Calculated properties

Compound	Space group	Method	Remark	Result	lab value
perovskite KNiF3	Pm-3m	r2SCAN+D4	-	spin magnetic moment of Ni 1.68 μ_B	ordered moment 2.2 μB (cubic, for Ni, 4.2 K)
orthorhombic La$_4$Ni$_3$O$_{10}$	Cmce, no. 64	revPBE	-	spin magnetic moment of Ni 1.02 μ_B	-
inverse spinel NiFe2O4	Imma	HSEsol	-	spin magnetic moment of Ni 1.65 μ_B; spin magnetic moment of Fe 3.96 μ_B	NiFe2O4 (Fd-3m): ordered moment 4.73 μB (for Fe, octahedral site, neutron diffraction); NiFe2O4 (inverse spinel, Fd-3m): ordered moment 2.22 μB (for Ni, neutron diffraction)
Heusler Ni2MnSn	Fm-3m	vdW-DF-cx	-	spin magnetic moment of Ni 0.24 μ_B; spin magnetic moment of Mn 3.47 μ_B	-
Ni$_3$S$_2$	R32, no. 155	BEEF-vdW	-	spin magnetic moment of Ni 0.00 μ_B	-
CdCl2-type NiCl$_2$	-	revPBE	it relaxed far from the starting structure	spin magnetic moment of Ni 1.50 μ_B	ordered moment 2.11 μB (CdCl2 type, for Ni)
Li$_3$NiCoMnO$_6$	C2, no. 5	PBE0	-	spin magnetic moment of Ni 1.68 μ_B; spin magnetic moment of Mn 2.64 μ_B	-
gaspéite (NiCO$_3$)	-	DFT-PBE	-	spin magnetic moment of Ni 1.55 μ_B	ordered moment 1.9 μB (for Ni, at 4.5 K, by neutron diffraction, on a powder)
L21 Ni$_2$MnIn	-	HSEsol	-	spin magnetic moment of Ni 0.93 μ_B; spin magnetic moment of Mn 4.15 μ_B	ordered moment 0.2 μB (for Ni, 50 K, neutron powder diffraction), ordered moment 3.7 μB (for Mn, 15 K, XMCD)
ilmenite NiTiO3	R-3	AM05	-	spin magnetic moment of Ni 1.43 μ_B	ordered moment 2.3 μB (for Ni, neutron diffraction)
L21 Ni$_2$HfAl	-	revPBE	-	spin magnetic moment of Ni 0.00 μ_B	-
wolframite NiWO$_4$	-	revPBE+D3	D3 may have made this false	spin magnetic moment of Ni 1.51 μ_B	ordered moment 2.25 μB (single crystal, for Ni, single-crystal neutron diffraction)
penroseite (NiSe$_2$)	-	RPBE	-	spin magnetic moment of Ni 0.37 μ_B	-
alpha-NiS	P6$_3$/mmc, no. 194	MS2	-	spin magnetic moment of Ni 1.28 μ_B	ordered moment 1.66 μB (NiAs type, for Ni, 4.2 K, neutron diffraction)
LaNi$_{12}$B$_6$	Cmc2$_1$, no. 36	rev-vdW-DF2	-	spin magnetic moment of Ni 0.00 μ_B	-
gamma′-Ni$_3$Al	-	r2SCANh	-	spin magnetic moment of Ni 0.46 μ_B	ordered moment 0.075 μB (cubic Cu3Au type (L1_2), for Ni, magnetisation)